Simulation summary

## wurtzite zinc selenide, uniaxial strain ∥ [11$\bar{2}$0]: -1.5%
DFT-HSE06 results
volume: 23 Å³ per atom
expt.: unstrained ZnSe (P63mc): volume = 22.39 Å³/atom (diffraction)

## CuThPO in P4/nmm, #129, (110) plane strained biaxially by -1%
DFT-PBEsol results
volume: 15 Å³ per atom

## ordered PbSnSe$_{0.5}$S$_{1.5}$ in Cmmm, #65
MACE-MPA-0 (machine-learned potential) results
remark: without LO-TO splitting
top optical phonon: 219 cm⁻¹

## Al$_2$Ga$_3$V$_3$ in Pmmm, #47
mBEEF results
volume: 14 Å³ per atom